Computed values

GGA-PBEsol run on YBa2Cu3O7 (Pmmm, No. 47), ε_biax = -1% in the (001) plane finished: volume per atom = 13 Å³/atom; vs observed: unstrained YBa2Cu3O7 (Pmmm): volume 13.33 Å³/atom (diffraction)
DFT-LDA run on ScSbS3 (Immm, No. 71), 4 GPa finished: DOS near EF (about ±0.2 eV) = 0.397 states/eV per atom
WC run on ordered PbZr0.5Ti0.5O3 (Fm-3m, No. 225) finished: hole conductivity effective mass (directional harmonic mean) = 0.442 m0
GGA-PBE run on PtNiTe2 (P-3m1, No. 164), +0.75% uniaxial strain parallel to [1-100] finished: lattice parameter a = 4.181 Å, lattice parameter c = 5.414 Å, D_calc = 10.38 g/cm3, average nearest-neighbour interatomic distance = 2.707 Å, shortest Te–neighbor distance in the first coordination shell = 2.707 Å, longest Te–neighbour distance in the first coordination sphere = 2.809 Å
rigid-ion Morse (force field) run on GeSi2O6 (C2, No. 5) finished: lowest zone-centre optic mode frequency (negative when imaginary) = 138.1 1/cm
PET-MAD-S 1.6 (machine-learned potential) run on W2MoN3 (R3), -0.8% biaxial strain in the (0001) plane finished: volume per atom = 12 Å³/atom
PBE+D3(BJ) run on α-Bi2Pd (C2/m), started as C2/m finished: DOS near EF (about ±0.2 eV) = 0.372 states/eV per atom
GLLB-SC run on ordered Na0.5Li0.5Ta0.5Nb0.5O3 (R3, No. 146) finished: computed minimum direct energy gap = 5.644 eV
SevenNet-0 (machine-learned potential) run on SnWS3Se (Ima2) finished: lowest zone-centre optic mode frequency (negative when imaginary) = -74.49 1/cm
r²SCAN run on LuZrPtAu3 (Cm, No. 8), 16 GPa finished: density of states at the Fermi level = 0.318 states/eV per atom
GGA-PBE run on InBAlN3 (Cm, No. 8) finished: avg. NN distance at the B site (4 neighbors) = 1.773 Å
LAK run on ordered Na1.5Li0.5ZnS2 (Imm2, No. 44) (remark: doubtful) finished: hole conductivity effective mass (directional harmonic mean) = 1.241 m0
GFN1-xTB (tight binding) run on ordered Sn0.2Si0.8C (R3m, No. 160) finished: volume per atom = 12 Å³/atom
HSE run on Co2TiWO8 (Amm2, No. 38), using the Co2ZrWO8 cell parameters finished: computed band gap = 2.6 eV
LDA+U run on AsNbO4 (Cmcm) finished: hole conductivity effective mass (directional harmonic mean) = 0.462 m0
rigid-ion Morse (force field) run on Mg2SnGeO6 (R3), at 8 GPa finished: volume per atom = 10 Å³/atom